According to r2SCAN+D4, monoclinic C5H4OS2Br2 (space group C2/c, No. 15) has an atomic volume of 15.0 A^3/atom. When it is measured, the volume is 15.00 Å³/atom (100 K, diffraction). At the r2SCAN+rVV10 level, Ba2IF3 (space group P-3m1) shows an atomic volume of 23.2 A^3/atom. At the DFT (PBE) level, tetragonal Sr3Fe2O5(OH)2 (space group I4/mmm, No. 139) shows an atomic volume of 14.3 A^3/atom. According to r2SCAN+U, rhombohedral K3Cr4F12 (space group R-3, No. 148) has an atomic volume of 14.4 A^3/atom. At the DFT (r2SCAN) level, hexagonal KLi2AlF6 (space group P63mc, No. 186) shows an atomic volume of 12.4 A^3/atom. According to DFT (PBE), triclinic LiCuMn2O8(O2) (space group P1, No. 1) has an atomic volume of 20.8 A^3/atom. At the r2SCAN+U level, rhombohedral Ca3V2O8 (calcium orthovanadate) (space group R-3m, No. 166) shows an atomic volume of 13.9 A^3/atom. According to DFT (r2SCAN), tetragonal CuCr2TeSe2Cl (space group P41, No. 76) has an atomic volume of 21.5 A^3/atom. At the r2SCAN+D4 level, triclinic CP2O3NF3 (space group P1, No. 1) shows an atomic volume of 15.2 A^3/atom. At the r2SCAN+rVV10 level, AgScSe2 (space group P-3m1) shows an atomic volume of 21.4 A^3/atom. According to DFT (r2SCAN), orthorhombic Hg3S2Cl2 (space group C222, No. 21) has an atomic volume of 28.1 A^3/atom. Measurements on Hg3S2Cl2 (I213) find a volume of 25.60 Å³/atom (diffraction). At the hybrid DFT (HSE06) level, monoclinic AcGeO2N (space group P21, No. 4) shows an atomic volume of 15.9 A^3/atom. At the DFT (r2SCAN) level, monoclinic NiCoF4 (space group P21/c, No. 14) shows an atomic volume of 10.3 A^3/atom. At the r2SCAN+U level, triclinic Fe3TiO6 (space group P-1, No. 2) shows an atomic volume of 10.4 A^3/atom. According to DFT (r2SCAN), tetragonal KMgAl2P3 (space group P42/mmc, No. 131) has an atomic volume of 23.4 A^3/atom. According to r2SCAN+rVV10, tetragonal La4BiO4I (space group P4/mmm, No. 123) has an atomic volume of 23.0 A^3/atom. According to HSE06+D3, orthorhombic AlOBr (aluminum oxybromide) (space group Pca21, No. 29) has an atomic volume of 19.6 A^3/atom. At the r2SCAN+U level, tetragonal CsCrO2 (space group I-42d, No. 122) shows an atomic volume of 18.2 A^3/atom. According to HSEsol, tetragonal MgAl2Te4 (space group I-42m, No. 121) has an atomic volume of 31.4 A^3/atom. According to r2SCAN0, tetragonal CsBaCl3 (space group I4/mcm, No. 140) has an atomic volume of 40.0 A^3/atom. At the r2SCAN+rVV10 level, rhombohedral Ti2AsTe2 (space group R-3m, No. 166) shows an atomic volume of 23.0 A^3/atom. According to r2SCAN+U, Li2Co2(SO4)3 (space group I222) has an atomic volume of 12.9 A^3/atom. At the DFT (r2SCAN) level, tetragonal Sr2MgMn2As2O2 (space group I4/mmm, No. 139) shows an atomic volume of 17.7 A^3/atom. At the DFT (PBE) level, tetragonal Ta2Os5IrB (space group P4/nmm, No. 129) shows an atomic volume of 14.3 A^3/atom.